Calculated properties

With HSE06 hybrid DFT, we obtain for NbAuAl2 (space group P4/mmm, #123) (biaxially strained by +1% in the (100) plane) a density of states within about 0.2 eV of the Fermi level of 0.230 states/eV per atom, a mean Fermi velocity of 6.402 10⁵ m/s, an energy relative to the unstrained cell of 2.322 meV/atom and a mean in-plane stress, positive in tension of 2.363 GPa.
With DD-r2SCANH, we obtain for SrZrO2S (space group P4mm) a calculated band gap of 4.88 eV.
With SevenNet-0 (machine-learned potential), we obtain for Ga6P3NSb2 (space group Cm, #8) a transverse speed of sound in a polycrystal of 2.017 km/s and an elastic Debye temperature of 241.8 K.
With r2SCAN+D4+SOC, we obtain for Al2PAs (space group Pmn21, #31) (remark: doubtful) a hole mass (harmonic mean over directions) of 0.328 m_e.
Calculations on Ga2GeSe (space group I-42d, #122) (at 2 GPa) with HSE06 hybrid DFT yield a volume of 23.3 Å³/atom.
Calculations on WTaGe2Si2 (space group Cm) with optB88-vdW (remark: doubtful: it includes the strain energy of another functional's geometry) yield an energy of formation of -0.08 eV/atom.
Calculations on Cs2AgTaSe4 (space group Fddd, #70) (uniaxial [010] strain of +1%) with DFT (PBEsol) yield a calculated smallest direct gap of 2.231 eV.
With DFT (PBEsol), we obtain for GeTe2 (space group I-42d, #122) a volume of 31.8 Å³/atom.
With rSCAN, we obtain for Ti2Mo2Ru (space group I4/mmm, #139) a density of states within about 0.2 eV of the Fermi level of 0.472 states/eV per atom.
Calculations on GaS (space group R-3m, #166) with rev-vdW-DF2 yield a volume of 21.9 Å³/atom. Measurements on GaS (P63/mmc) find a volume of 21.57 Å³/atom (diffraction).
With r2SCAN meta-GGA, we obtain for MgZnSe2 (space group Pmn21, #31) (remark: doubtful) a hole mass (harmonic mean over directions) of 0.682 m_e.
With r2SCAN meta-GGA, we obtain for Cd4SnS5 (space group I4/mmm) (at 0.5 GPa) a density of states within about 0.2 eV of the Fermi level of 0.084 states/eV per atom.